When $\mathrm{V_{O}}^{0}$ (next to 1 Ca, 1 Mg and 2 Sc) in rhombohedral CaMgSc$_{4}$O$_{8}$ in #160 (simulation box of 28 atoms) is calculated with HSE06, the computed widest DOS gap near the Fermi level E$_{F}$ is 3.364 eV and the computed highest occupied to lowest unoccupied eigenvalue gap is 1.830 eV.

We ran HISS on a neutral Al-on-Sc antisite (site 3 of 4) in Sc5Al3N8 in P2/m (32-atom cell) and found that its computed widest DOS gap near the Fermi level E$_{F}$ is 2.277 eV and its computed highest occupied to lowest unoccupied eigenvalue gap is 2.277 eV.

When $\mathrm{B_{C}}$ in β-cadmium(II) oxalate (1 out of 8) is calculated with HSEsol, the computed widest DOS gap near the Fermi level E$_{F}$ is 2.307 eV, the computed highest occupied to lowest unoccupied eigenvalue gap is 2.307 eV, the net magnetic moment of the simulation cell (spin only) is 1 μ_B and the maximum local spin moment is 0.125 μ_B.

When cubic barium iron tantalate in #225 is calculated with HISS (remark: not the ground state), the computed widest DOS gap near the Fermi level E$_{F}$ is 3.817 eV, the computed highest occupied to lowest unoccupied eigenvalue gap is 3.817 eV and the maximum local spin moment is 4.292 μ_B.

When Te4O9 in R-3 is calculated with HSE06, the computed widest DOS gap near the Fermi level E$_{F}$ is 3.547 eV and the computed highest occupied to lowest unoccupied eigenvalue gap is 3.547 eV.

We ran PBEsol on Hf substituting for Y in RbYO2 in R-3m (1 in 7) and found that its computed widest DOS gap near the Fermi level E$_{F}$ is 3.648 eV and its computed highest occupied to lowest unoccupied eigenvalue gap is 0.000 eV.

When monoclinic In$_{2}$Ga$_{2}$Al$_{3}$N$_{7}$ in #8 is calculated with DD-r2SCANH, the computed widest DOS gap near the Fermi level E$_{F}$ is 3.072 eV and the computed highest occupied to lowest unoccupied eigenvalue gap is 3.072 eV.

We ran r2SCANh on ilmenite-type zinc metatitanate and found that its computed widest DOS gap near the Fermi level E$_{F}$ is 4.380 eV and its computed highest occupied to lowest unoccupied eigenvalue gap is 4.380 eV. In experiments on ZnTiO3 (R-3), the band gap is 3.1 eV.

We ran HSE06 on Ga4As3Sb in I-42m and found that its computed widest DOS gap near the Fermi level E$_{F}$ is 1.016 eV and its computed highest occupied to lowest unoccupied eigenvalue gap is 1.016 eV. When GaAs0.75Sb0.25 (alloy, F-43m) is measured, the band gap is 1.08 eV (film, 300 K, photoemission).

We ran HSE06 on $\mathrm{F_{O}}$ (4-fold site) in monoclinic yttrium zirconate in #12 (1 out of 21) and found that its computed widest DOS gap near the Fermi level E$_{F}$ is 4.231 eV, its computed highest occupied to lowest unoccupied eigenvalue gap is 1.259 eV, its net magnetic moment of the simulation cell (spin only) is 1 μ_B and its maximum local spin moment is 0.183 μ_B.

We ran HISS on Ge2S3Se in Cm and found that its computed widest DOS gap near the Fermi level E$_{F}$ is 3.131 eV and its computed highest occupied to lowest unoccupied eigenvalue gap is 3.131 eV.

We ran HSE06 on $\mathrm{Ag_{Li}}$ (site 2 of 2) in hexagonal dilithium peroxide (1 out of 16) and found that its computed widest DOS gap near the Fermi level E$_{F}$ is 3.568 eV and its computed highest occupied to lowest unoccupied eigenvalue gap is 3.568 eV. Measurements on undoped LiO (P63/mmc) find an optical gap of 3.0 eV (powder, 295 K, UV/Vis diffuse reflectance).

We ran SOGGA11-X on N substituting for O (site 1 of 6) in TaNbO5 in C2 (1 in 30) and found that its computed widest DOS gap near the Fermi level E$_{F}$ is 4.950 eV, its computed highest occupied to lowest unoccupied eigenvalue gap is 4.950 eV, its net magnetic moment of the simulation cell (spin only) is 1 μ_B and its maximum local spin moment is 0.573 μ_B.

When $\mathrm{Bi_{Sn}}$ in monoclinic SnGaF$_{5}$ in #15 (25% Bi doping) is calculated with PBEsol+D3, the computed widest DOS gap near the Fermi level E$_{F}$ is 1.899 eV and the computed highest occupied to lowest unoccupied eigenvalue gap is 0.407 eV.

We ran RS-DDH on neutral In on the Na site (site 1 of 2) in Na2InBiI6 in R3, rhombohedral (simulation box of 40 atoms) and found that its computed widest DOS gap near the Fermi level E$_{F}$ is 2.512 eV and its computed highest occupied to lowest unoccupied eigenvalue gap is 2.512 eV.

When $\mathrm{Zn_{Mg}}$ in akimotoite (magnesium metasilicate) in #148 (1 out of 8) is calculated with GW (G₀W₀@r2SCAN), the computed widest DOS gap near the Fermi level E$_{F}$ is 8.719 eV and the computed highest occupied to lowest unoccupied eigenvalue gap is 8.719 eV. In experiments on undoped MgSiO3 (enstatite, Pbca), the band gap is 8.8 eV (300 K, normal-incidence specular reflectance).

We ran vdW-DF2 on $\mathrm{V_{Zn}}^{0}$ in trigonal zinc fluorotitanate in #163 (simulation box of 48 atoms) and found that its computed widest DOS gap near the Fermi level E$_{F}$ is 4.455 eV and its computed highest occupied to lowest unoccupied eigenvalue gap is 0.000 eV.

We ran LDA on KNaCdSnS4 in I-4 and found that its computed widest DOS gap near the Fermi level E$_{F}$ is 1.766 eV and its computed highest occupied to lowest unoccupied eigenvalue gap is 1.766 eV.

We ran r2SCAN+D3(BJ) on triclinic Hf$_{2}$Zr$_{2}$S$_{3}$Se$_{5}$ in #1 and found that its computed widest DOS gap near the Fermi level E$_{F}$ is 0.606 eV and its computed highest occupied to lowest unoccupied eigenvalue gap is 0.606 eV.

We ran DD-r2SCANH on As substituting for Se (next to 4 Zn) in Cd2Zn2SSe3 in P3m1 (1 in 12) (remark: doubtful: the k-mesh, or the interpolation on it, may be too coarse) and found that its computed widest DOS gap near the Fermi level E$_{F}$ is 1.755 eV.

When $\mathrm{O_{N}}$ in monoclinic Al$_{4}$NP$_{3}$ in #8 (25% O doping) is calculated with HSE06, the computed widest DOS gap near the Fermi level E$_{F}$ is 1.458 eV and the computed highest occupied to lowest unoccupied eigenvalue gap is 0.000 eV.

When $\mathrm{Li_{Na}}$ in triclinic Na$_{2}$Ba$_{2}$UO$_{2}$S$_{4}$ in #2 (1 out of 8) is calculated with HSE06 (remark: doubtful: this method may have relaxed the cell to another structure than the given one), the computed widest DOS gap near the Fermi level E$_{F}$ is 2.730 eV and the computed highest occupied to lowest unoccupied eigenvalue gap is 2.730 eV.

We ran DD-RSH-CAM on Mg2Zn3Se3Te2 in Cm and found that its computed widest DOS gap near the Fermi level E$_{F}$ is 2.763 eV and its computed highest occupied to lowest unoccupied eigenvalue gap is 2.763 eV.

We ran HSE06 on $\mathrm{Si_{P}}$ (site 4 of 8) in triclinic InGa$_{2}$AlP$_{4}$ in #1 (1 out of 16) and found that its computed widest DOS gap near the Fermi level E$_{F}$ is 0.918 eV and its computed highest occupied to lowest unoccupied eigenvalue gap is 0.000 eV.

When Be substituting for Sn in Cd2SnO4 in Pbam (1 in 4) is calculated with HSE06 (remark: doubtful), the computed widest DOS gap near the Fermi level E$_{F}$ is 0.968 eV.

When In2Ga14AsP15 in Pm is calculated with GW (G₀W₀@r2SCAN), the computed widest DOS gap near the Fermi level E$_{F}$ is 2.126 eV and the computed highest occupied to lowest unoccupied eigenvalue gap is 2.126 eV.

When $\mathrm{Ge_{As}}$ in monoclinic In$_{4}$AlP$_{3}$As$_{2}$ in #8 (1 out of 6) is calculated with r²SCAN, the computed widest DOS gap near the Fermi level E$_{F}$ is 0.792 eV and the computed highest occupied to lowest unoccupied eigenvalue gap is 0.000 eV.

When Ca substituting for Mg (site 3 of 3) in Mg5P8 in C2/m (1 in 10) is calculated with optB88-vdW, the computed widest DOS gap near the Fermi level E$_{F}$ is 0.626 eV and the computed highest occupied to lowest unoccupied eigenvalue gap is 0.626 eV.

When Zn2GeTe4 in I-42m is calculated with HSE06, the computed widest DOS gap near the Fermi level E$_{F}$ is 1.306 eV and the computed highest occupied to lowest unoccupied eigenvalue gap is 1.306 eV.

When $\mathrm{Rh_{Cu}}$ in delafossite copper(I) gallium oxide in #166 (25% Rh doping) is calculated with HSE06 (remark: doubtful), the computed widest DOS gap near the Fermi level E$_{F}$ is 0.791 eV. Experiment gives undoped CuGaO2 (R-3m) a band gap of 2.55 eV (powder, optical absorption).

When W2Mo2S5Te3 in Pm is calculated with HSE06, the computed widest DOS gap near the Fermi level E$_{F}$ is 0.953 eV and the computed highest occupied to lowest unoccupied eigenvalue gap is 0.953 eV.

We ran DD-r2SCANH on Hg2TeBr3 in P21/c and found that its computed widest DOS gap near the Fermi level E$_{F}$ is 3.176 eV and its computed highest occupied to lowest unoccupied eigenvalue gap is 3.176 eV. In experiments on it, the band gap is 2.03 eV (optical absorption edge).